At the DSH level, MgO3Zr in #155 shows a calculated smallest direct gap of 6.462 eV. According to DFT (LDA), W3MoSe2Te6 in P3m1 has a calculated smallest direct gap of 0.428 eV. According to DFT (LDA), Ca4F4SeTe in #65 (under biaxial strain of +3% in the (001) plane) has a calculated smallest direct gap of 2.132 eV. When GaInO4Zn (R-3m) at ambient pressure is measured, the band gap is 3.27 eV (powder, optical gap). According to GW (G₀W₀@r2SCAN), GaInO4Zn in #160 (pressurized to 2.5 GPa) has a calculated smallest direct gap of 3.248 eV. At the evGW@r2SCAN level, Al2CuLiTe4 in #82 shows a calculated smallest direct gap of 2.817 eV. At the DFT-HSE06 level, Be4Pb2S3Se3 in #156 (cell parameters taken from Hg2Be4S3Se3) shows a calculated smallest direct gap of 0.692 eV. According to DFT-HSE06, BiK2Na in #194 (under biaxial strain of -3% in the (0001) plane) has a calculated smallest direct gap of 0.397 eV, an energy relative to the unstrained cell of 8.521 meV/atom and a mean in-plane stress, positive in tension of -1.206 GPa. At the DFT-HSE06 level, Bi2S2Se in #71 shows a calculated smallest direct gap of 1.427 eV. At the WC level, Be2SnGeP4 in I-4 (-0.5% biaxial strain in the (001) plane) shows a calculated smallest direct gap of 1.090 eV. In experiments on BaS (NaCl structure, Fm-3m), the smallest direct gap is 3.94 eV (2 K, at X). According to rSCAN, BaS in #194 has a calculated smallest direct gap of 2.509 eV. According to GW (G₀W₀@LDA), Cs3PS3 in #160 has a calculated smallest direct gap of 3.916 eV. According to DFT-PBEsol, InAl3Sb4 in P3m1 (+2% biaxial strain in the (11-20) plane) has a calculated smallest direct gap of 0.409 eV. At the DFT-r2SCAN level, Al3InPAsSb2 in Amm2 shows a calculated smallest direct gap of 0.879 eV. According to MN15, Bi4KRb3Sr4 in #107 (under biaxial strain of +3.6% in the (001) plane) has a calculated smallest direct gap of 1.988 eV. According to DFT-HSE06, As2KTa in #122 (under biaxial strain of +0.8% in the (001) plane) has a calculated smallest direct gap of 1.130 eV, an energy relative to the unstrained cell of 0.438 meV/atom and a mean in-plane stress, positive in tension of 0.257 GPa. At the DD-RSH-CAM level, Ba2HfO6Zr in #123 (under biaxial strain of -1.6% in the (001) plane) shows a calculated smallest direct gap of 5.982 eV.